Task: estimate the GGA-PBE result for Ti2IrPdSi4 in Pm, monoclinic (+1.5% uniaxial strain parallel to [010]).
Answer: atomic volume 14.8 A^3/atom

Task: estimate the PET-OMat-S (machine-learned potential) result for SnCSi6 in R3m.
Answer: atomic volume 19.0 A^3/atom

Q: What does GGA-PBEsol give for PbCdSSe in R3m, rhombohedral ((11-20)-plane biaxial strain: +1%)?
A: The atomic volume is 24.1 A^3/atom.

Q: What does PET-OMat-S (machine-learned potential) give for Sb2TiScO6 in Pmm2, orthorhombic?
A: The atomic volume is 14.1 A^3/atom.

Task: estimate the GGA-PBE result for InLiO in C2/m, monoclinic (at a pressure of 8 GPa).
Answer: atomic volume 14.9 A^3/atom

Q: What does MACE-MPA-0 (machine-learned potential) give for Li2InScO4 in P-3m1, trigonal?
A: The atomic volume is 13.4 A^3/atom.

Q: What does GGA-PBEsol give for SnSi5 in P3m1, trigonal?
A: The atomic volume is 22.2 A^3/atom.

Task: estimate the rSCAN result for Cu in Fm-3m.
Answer: atomic volume 11.5 A^3/atom
In experiments on it, the volume is 11.83 Å³/atom (diffraction).

Task: estimate the PET-OMat-S (machine-learned potential) result for Na6CTe in P-6m2.
Answer: atomic volume 26.0 A^3/atom

Task: estimate the Stillinger-Weber (force field) result for CdTe (cadmium(II) telluride) in P6422, hexagonal (-1% uniaxial strain parallel to [0001]).
Answer: atomic volume 32.4 A^3/atom
Experiment gives unstrained CdTe (F-43m) a volume of 34.01 Å³/atom (diffraction).

Task: estimate the PET-OMAD-S (machine-learned potential) result for SnSiGe2 in I-42d, tetragonal ((001)-plane biaxial strain: +1.5%).
Answer: atomic volume 24.9 A^3/atom

Task: estimate the GGA-PBE result for cubic SrMoO3 in Pm-3m.
Answer: atomic volume 12.8 A^3/atom

Q: What does revTPSS give for rock-salt InN in Fm-3m?
A: The atomic volume is 12.8 A^3/atom.
As measured, InN (P63mc) has a volume of 15.39 Å³/atom (diffraction).

Q: What does GGA-PBEsol give for Ba2YBiO6 in P4/mmm, tetragonal (P4/mmm chemical order, 33% hetero-pairs)?
A: The atomic volume is 15.9 A^3/atom.
As measured, Ba2YBiO6 (Fm-3m) has a volume of 15.73 Å³/atom (diffraction).

Task: estimate the PET-OMAD-S (machine-learned potential) result for Li2Sn2C3 in R3m (-0.8% biaxial strain in the (0001) plane).
Answer: atomic volume 13.7 A^3/atom

Q: What does SevenNet-0+D3(BJ) (machine-learned potential) give for Ti2N2IBr in Pmm2, orthorhombic?
A: The atomic volume is 19.0 A^3/atom.

Q: What does GGA-PBEsol give for Sn2P in I41/amd?
A: The atomic volume is 22.8 A^3/atom.

Q: What does GGA-PBEsol give for Ca2ZnP2 in I4/mmm, tetragonal?
A: The atomic volume is 25.1 A^3/atom.

Task: estimate the PBE+D3(BJ) result for SnGeSSe3 in P3m1, trigonal (+1% uniaxial strain parallel to [1-100]).
Answer: atomic volume 23.3 A^3/atom

Q: What does r²SCAN give for KBa4Sb3O in I4/mcm, tetragonal ((010)-plane biaxial strain: -2.25%)?
A: The atomic volume is 35.7 A^3/atom.

Q: What does r²SCAN give for SnHgSeTe in Pmm2, orthorhombic (+4.5% uniaxial strain parallel to [010])?
A: The atomic volume is 29.5 A^3/atom.

Task: estimate the PET-MAD-S 1.6 (machine-learned potential) result for 4H-germanium.
Answer: atomic volume 23.0 A^3/atom
When Ge (Fd-3m) is measured, the volume is 22.64 Å³/atom (298 K, diffraction).

Task: estimate the GGA-PBE result for cubic BaZrO3 in Pm-3m.
Answer: atomic volume 15.1 A^3/atom
In experiments on it, the volume is 14.73 Å³/atom (diffraction).

Task: estimate the MEAM (force field) result for Co7Cu3 in Amm2 (+2% uniaxial strain along [010]).
Answer: atomic volume 11.5 A^3/atom